Calculated properties

crystal, space group, case, lab value, method, remark, result
Ga2Al2P3As, P1, "neutral As-on-P antisite (site 5 of 6), 32-atom cell, from the pure elements", -, DFT-HSE06, doubtful: it includes the strain energy of another functional's geometry, defect formation energy 0.17 eV
RbSrCl2Br, P4/mbm, "(101) surface, 9.4 Å film", -, LAK, -, theoretical VBM–CBM gap 4.69 eV
FePdPt₃, P1̄, -, -, DFT-PBEsol, -, heat of formation -0.14 eV atom⁻¹
Pb₇STe₆, P1̄, "In substitutional on Pb (InPb) (site 4 of 4), 1/14 substitution", -, rev-vdW-DF2, -, theoretical E_gap (HOMO-LUMO) 0.000 eV
Ga3Al2BAs6, P1, "Si substituting for Al (site 1 of 2), 1 in 4", -, DFT-r2SCAN, -, lattice parameter a 3.920 angstrom; b 6.781 angstrom; cell length c 10.32 angstrom; avg. dopant–NN distance (4 neighbors) 2.411 angstrom; atomic volume change ΔΩ/Ω0 -0.066 %
NdTe, -, "(001) film, about 10 Å thick, with Y for the outermost Nd", -, DFT-PBEsol, -, WF 3.08 eV
Li4IrO4, I4/m, -, -, DFT-PBEsol, not the ground state; doubtful, hole effective mass (harmonic mean over directions) 6.157 m0
Pt₂Ni, I4₁/amd, "(001) face, 22.8 Å slab", -, DFT-r2SCAN, -, surface energy per unit area 2.40 J m⁻²
Hf6NO, R-3, "(10-10) surface, 8.0 Å film", -, DFT-r2SCAN, -, surface energy per unit area 2.27 J m⁻²
LaCoAl, C2/m, "(010) surface, 6.6 Å film", -, DFT-PBEsol, -, WF 3.29 eV
LaAg₂Al₃, P6/mmm, "Hf substitutional on La (HfLa), 1/9 substitution", -, DFT-PBEsol, -, average DOS within approximately ±0.4 eV of the Fermi level 0.319 states/eV per atom
ZrTi₅, P6̄2m, "(101̄0) face, 17.7 Å slab", -, EAM (force field), -, surface energy per unit area 1.49 J m⁻²
Al₂Se₂Te, Immm, -, -, DFT-PBEsol, -, lattice parameter a 3.736 angstrom; b 5.206 angstrom; cell length c 12.11 angstrom; crystallographic density Dx 4.787 g/cm3; mean nearest-neighbour distance 2.565 angstrom; mean interatomic distance between aluminum and its 6 nearest neighbouring atoms 2.635 angstrom
La3Co3Ni3As5P, Cmme, close pair, -, DFT (LDA), doubtful: it includes the strain energy of another functional's geometry, pair interaction energy (negative = attractive) -0.083 eV
SrPt₂ZnGe, I4̄m2, "(100) face, 4.3 Å slab", -, PET-OMAD-S (machine-learned potential), -, surface energy per unit area 1.01 J m⁻²
wolframite-type MgMoO₄, -, -, "MgMoO4 (C2/m): volume = 13.23 Å³/atom (293 K, diffraction)", DFT-PBEsol, -, cell volume per atom 10.9 Å^3/atom
Ba₅B₄O₁₀F₂, C2/c, "Ge substitutional on B (GeB) (site 2 of 2), 1/8 substitution", -, DFT-r2SCAN, -, net spin magnetisation per cell 1 μB; highest spin magnetic moment among all atomic sites 0.150 μB
Mg2Ga2Al3, C2/m, "In substituting for Ga, 1 in 8", -, DFT-PBEsol, -, substitutional energy 0.55 eV
Hf₅W₄, I4/mmm, -, -, DFT-r2SCAN, -, lattice parameter a 10.18 angstrom; cell length c 3.297 angstrom; crystallographic density Dx 15.82 g/cm3; mean nearest-neighbour distance 2.778 angstrom; mean interatomic distance between hafnium and its 14 nearest neighbouring atoms 3.130 angstrom
La₂TeH₄, R3̄m, "P substitutional on Te (PTe), 14.3% P doping", -, ωB97X, -, net spin magnetisation per cell 1 μB; highest spin magnetic moment among all atomic sites 0.327 μB
In2BiS4, Imma, -, -, SevenNet-0 (machine-learned potential), -, heat of formation -0.45 eV atom⁻¹
Pd₅Zn₄Al, P4/mmm, -, -, DFT-PBEsol, -, cell volume per atom 13.8 Å^3/atom
ZrCuSi2, P4/nmm, "(100) surface, 3.7 Å film", -, DFT (LDA), -, WF 4.88 eV
MoRu₂Si, P4/mmm, "(110) face, 6.0 Å slab", -, DFT-PBEsol, -, average DOS within approximately ±0.2 eV of the Fermi level 0.852 states/eV per atom